DFT results

InAu2AsTe4 in P1; DFT (PBEsol) (remark: doubtful); theoretical direct gap Eg,dir: 0.432 eV
Ag2BaSrSb2 in P-4m2; DD-r2SCANH; theoretical direct gap Eg,dir: 1.281 eV
orthorhombic tridymite (SiO2) in C2221, uniaxial ε_[100] = +1.6%, ε⊥ = 0; r2SCAN meta-GGA; theoretical direct gap Eg,dir: 6.303 eV [observed: unstrained SiO2 (P42/mnm): optical gap 8.75 eV (single crystal, 290 K, optical absorption threshold)]
MgCu2SiSeTe3 in Cm; DFT (PBEsol); theoretical direct gap Eg,dir: 0.667 eV
ordered Al2Se1.5S1.5 in Cm; DFT-LDA; theoretical direct gap Eg,dir: 1.533 eV
ordered In0.25Ga0.75As in Pmm2; HSE06 hybrid DFT; theoretical direct gap Eg,dir: 0.889 eV [observed: In0.25Ga0.75As (alloy, F-43m): band gap 1.18 eV (film, strained on GaAs, optical measurement)]
ScIn3AlN5 in R3m, +1% axial strain in the [1-100] direction; DD-RSH-CAM; theoretical direct gap Eg,dir: 1.615 eV
Ga2AlAs3 in P3m1, P = 1 GPa; HSE12s; theoretical direct gap Eg,dir: 1.886 eV
Ba2GeSiN4 in I-4; HSE06 hybrid DFT; theoretical direct gap Eg,dir: 3.845 eV
ordered Ge0.5Si2.5N4 in F-43m, P = 6 GPa; v2-sregTM; theoretical direct gap Eg,dir: 3.824 eV
scheelite-type SrMoO4 in I41/a, +4.5% biaxial strain in the (100) plane, other dimensions held; DD-RSH-CAM; theoretical direct gap Eg,dir: 7.223 eV
RbCsSc2Se4 in P-6m2, lattice fixed to that of RbCsSc2S4; MN12-SX; theoretical direct gap Eg,dir: 2.845 eV
TaNb2Te6H3 in Cm; HSE06+D3(BJ); theoretical direct gap Eg,dir: 1.532 eV; harmonic mean of the directional hole effective masses: 1.485 m_e; VRH shear modulus G: 49.27 GPa; Young's modulus (Voigt–Reuss–Hill average): 117.4 GPa; Poisson's ratio from the Hill-averaged bulk and shear moduli: 0.191
MgZrIrTl in F-43m, lattice fixed to that of MgZrIrAl; DD-RSH-CAM; theoretical direct gap Eg,dir: 1.722 eV
Fr2K2OBr2 in I4/mmm, lattice fixed to that of Fr2K2OI2; r2SCAN meta-GGA; theoretical direct gap Eg,dir: 1.390 eV
In3GaN4 in I-42m; B3LYP; theoretical direct gap Eg,dir: 1.294 eV